Calculated properties

HSE gives AuPO4 (#15) a computed band gap of 3.56 eV.
r²SCAN gives Co2(AsO4)Cl (#11) a net magnetic moment of 0.00 μB/atom.
r²SCAN predicts that LiMgPdSn-type VFeCoSi has a net magnetic moment of 0.49 μB/atom. As measured, VFeCoSi (alloy, Fm-3m) has a saturation moment per atom of 0.525 μB (film, 10 K, saturation magnetisation).
r²SCAN+rVV10 gives LiHg2GaS4 (#82) a computed least direct gap of 1.52 eV.
r²SCAN gives a Dy3Ir7B2(01-18) slab (#166) a surface energy of 2.06 J/m2.
r²SCAN gives MgRh2Sn (#225) a bulk modulus of 166 GPa.
r²SCAN+rVV10 predicts that LaSiTe3 (#14) has a shear modulus of 19 GPa and a Young's modulus of 49 GPa.
r²SCAN gives ScHf4NbSi4 (#83) a density of 9.04 g/cm³, an energy above competing phases of 30 meV/atom, a cohesive energy of 6.28 eV/atom and a states at Fermi level of 0.62 per eV per atom.
r²SCAN predicts that AgZn2Al (#166) has a bulk modulus of 96 GPa.
r²SCAN predicts that Ba2PdO3 (#71) has a formation energy of -2.20 eV/atom.
r²SCAN+rVV10 gives Sn2O3 (#148) a volume of 16.8 Å³/atom.
r²SCAN+rVV10 predicts that ZnSnSbP (#9) has a density of 5.31 g/cm³, an energy above competing phases of 24 meV/atom and a cohesive energy of 3.02 eV/atom.
r²SCAN predicts that NbCu2 (#191) has a density of 9.03 g/cm³, an energy above competing phases of -19 meV/atom, a cohesive energy of 4.75 eV/atom and a states at Fermi level of 0.25 per eV per atom.
diffusion Monte Carlo on cohesion (with LDA's fixed nodes) gives Mg3Te2Se (#9) a cohesive energy by diffusion Monte Carlo of 3.27 eV per atom.
r²SCAN predicts that a BaCoF4(010) slab (#36) has an ionization energy of 5.15 eV.
r²SCAN gives the (101) surface of AgMg2GaS4 (I-42m) a surface energy of 0.65 J/m2.
r²SCAN gives KBr (#221) a volume of 31.4 Å³/atom. Experimentally, KBr (Fm-3m) has a volume of 35.94 Å³/atom (diffraction).
r²SCAN+rVV10 gives the (120) surface of Hg4TeS3 (Pmn21) (remark: perhaps lowered by a distortion) a surface energy of 0.27 J/m2.
G0W0@r²SCAN (with r²SCAN's spin-orbit coupling added) gives ordered GeTe0.5Se0.5 (#166) a computed least direct gap by G0W0 with spin-orbit coupling of 0.38 eV and a computed excess of the least direct gap over the band gap by G0W0 with spin-orbit coupling of 0.02 eV.
r²SCAN+rVV10 predicts that GaSbTe (Pnma) has a formation energy of -0.24 eV/atom.
GLLB-SC gives Mg2Si2AsP3 (C2) a computed excess of the least direct gap over the band gap in GLLB-SC of 0.00 eV.
PBEsol+DMFT at 600 K with J = 0.38 eV and a fixed double counting, paramagnetic gives Mn5ZnGa4 (#123) (j: 0.38, double counting: fixed, bands: pbesol, kelvin: 600) a paramagnet's gap by DMFT of 0.0 eV, a paramagnet's largest lasting local moment along one axis by DMFT of 1.75 μB and a largest instantaneous local moment along one axis by DMFT of 2.40 μB.
r²SCAN+DMFT at 600 K with a fixed double counting predicts that Ti2TaSn (#63) has a magnetic ions' share of the states at the poorer edge of the gap by DMFT, taken as 0 if there is no gap or a wide band sets it of 0.00 %.
r²SCAN gives CaCoRu2B2 (Cmmm) a computed band gap of 0.00 eV.
r²SCAN gives the (11-22) surface of ScNi5 (P6/mmm) a work function of 4.25 eV.
PBEsol+DMFT at 600 K with a fixed double counting, paramagnetic predicts that YMg2Fe9 (#166) has a paramagnet's gap by DMFT of 0.0 eV, a mass enhancement by DMFT of 4.09, an electronic heat capacity coefficient γ by DMFT, per formula unit of 371.1 mJ/(mol K²), a largest instantaneous local moment along one axis by DMFT of 2.35 μB and a paramagnet's largest lasting local moment along one axis by DMFT of 1.74 μB.
HSE predicts that wurtzite ZnO (P63mc) has a computed band gap of 2.53 eV. As measured, ZnO (P63mc) has a band gap of 3.2 eV (300 K).
r²SCAN gives PrOs (#62) (remark: 4f moments left out) a net magnetic moment of 0.00 μB/atom.
r²SCAN predicts that CuCrS2 (#160) has a largest atomic moment of 2.75 μB, a magnetisation of 0.00 T and a lead of parallel spins over the best other order of -4 meV per magnetic atom. In experiments on it, the ordered moment is 2.37 μB (for Cr, by neutron diffraction).
r²SCAN+rVV10 predicts that an Ac2MnO5(001) slab (#62) has an ionization energy of 3.63 eV.
r²SCAN predicts that Co3Zn5 (#65) has a density of 8.37 g/cm³, an energy above competing phases of 65 meV/atom, a cohesive energy of 2.70 eV/atom and a states at Fermi level of 0.29 per eV per atom.
PBEsol+DMFT at 600 K predicts that CsFeF3 (C2/c) has a share of one kind of magnetic ion in the states at the poorer edge of the gap by DMFT of 94 %.